DFT results

Al2AsSb [P-4m2] by PET-OMat-S (machine-learned potential) => shear modulus (VRH average) 32.57 GPa, Young's modulus E in the Hill approximation 82.18 GPa, c$_{11}$ 106.8 GPa, c$_{12}$ 22.94 GPa, c$_{13}$ 42.30 GPa, c$_{33}$ 87.75 GPa
rock-salt BaS [Fm$\bar{3}$m], at the lattice parameters of BaSe by DFT (PBEsol) => average ε$_∞$ 4.814, mean long-wavelength refractive index 2.194, optical anisotropy Δn (n$_e$ − n$_o$) 0.000; vs experiment: unstrained BaS (Fm-3m): refractive index 2.155 (at 589 nm); unstrained BaS (rock-salt, Fm-3m): electronic permittivity 4.64